Task: estimate the r2SCAN+rVV10 result for Rb2Ba3I8 (C2/m).
Answer: magnetic moment per atom 0.00 μB/atom

Q: What does HSE06 hybrid DFT give for CaCe₂N₅P (I4/mcm)?
A: The calculated bandgap energy is 1.49 eV.

Q: What does r2SCAN+D4 give for Nd3GaC3 (P63/m)?
A: The shear modulus μ is 61 GPa and the Young's modulus (Y) is 153 GPa.

Q: What does r2SCAN meta-GGA give for La₃Pd₄Si₄ (Immm)?
A: The heat of formation is -0.99 eV per atom.

Q: What does HSEsol give for Cd₈SSb₁₅Si₈ (C2)?
A: The magnetic moment per atom is 0.00 μB/atom.

Q: What does r2SCAN+rVV10 give for the (111) surface of VZn2Ga (P4/mmm)?
A: The workfunction is 4.74 eV.

Q: What does r2SCAN meta-GGA give for Bi₃Ge₆O₁₈Zr (P3)?
A: The heat of formation is -1.77 eV per atom.

Task: estimate the r2SCAN+U result for Li₄Mn₂O₁₀Si₃ (C2/c).
Answer: compression modulus 86 GPa

Task: estimate the r2SCAN meta-GGA result for Y2TiN3 (P-3m1).
Answer: compression modulus 201 GPa

Task: estimate the HSE06 hybrid DFT result for Ba4BiAu7F32 (P1).
Answer: calculated bandgap energy 4.16 eV

Q: What does r2SCAN meta-GGA give for Nb₄TaW₄ (I4/mmm)?
A: The mean atomic volume is 16.9 Å³/atom.

Q: What does r2SCAN meta-GGA give for pyrochlore Er₂O₇Sn₂ (remark: 4f levels left out)?
A: The calculated bandgap energy is 3.57 eV.

Q: What does r2SCAN meta-GGA give for AlHfMo (011) (Amm2)?
A: The surface energy is 2.31 J/m^2.

Task: estimate the DFT (PBEsol) result for Hf₄N₄Sc (I4/m).
Answer: heat of formation -1.75 eV per atom

Q: What does r2SCAN+rVV10 give for Na₄O₅Te (P1̄)?
A: The mean atomic volume is 11.8 Å³/atom.
Experimentally, Na4O5Te (P-1) has a volume of 11.88 Å³/atom (diffraction).

Task: estimate the the study of adsorption in HSE06 (starting from r2SCAN's structures) result for Cu₃Ga₅Nd₂ (103) (P4̄m2) (remark: on one of two sides that nearly tie).
Answer: ΔE_S* (HSE06) -1.991 eV